DFT results

When WSiC2 (11-20) (space group P6_3mc, No. 186) (7.8 Å film) is calculated with DFT-PBEsol (remark: doubtful: it includes the strain energy of another functional's geometry), the γ_surf is 2.23 J m⁻². When a neutral oxygen monovacancy (site 2 of 4) in SrCaRu2O6 (space group Amm2, No. 38) (30-atom cell) is calculated with DFT-PBEsol, the N(E) within ~0.4 eV of EF is 0.660 states/eV per atom. When AlN (10-10) (10.8 Å film) is calculated with SCAN, the calculated energy gap is 3.09 eV. Experimentally, bulk AlN (hexagonal, P63mc) has a band gap of 6.0 eV. When InBr (010) (space group Cmcm, No. 63) (6.0 Å film) is calculated with DFT-HSE06, the calculated energy gap is 3.03 eV. In experiments on InBr (Cmcm), the band gap is 2.13 eV (an indirect exciton gap, at 2 K, by wavelength-modulated absorption, on a single crystal). We ran PBE0@PBE on a two-dimensional crystal of GaSe and found that its valence band maximum below the vacuum level is 6.66 eV. When NbAs (110) (space group I4_1md, No. 109) (7.3 Å film) is calculated with DFT-PBE, the electron work function is 3.99 eV. We ran DFT-PBEsol on In substituting for Sn (site 2 of 2) in SnGeSi3 (space group R3m) (1 in 6) (remark: doubtful: it relaxed to a cell whose proportions differ from the given one's by over 8%) and found that its ΔE_sub is 0.45 eV. When clinocervantite (SbO2) is calculated with LAK (remark: doubtful: it includes the strain energy of another functional's geometry), the heat of formation is -1.66 eV/atom. Measurements on Sb2O4 (phase not stated) find a formation enthalpy of -213 kcal/mol (298 K).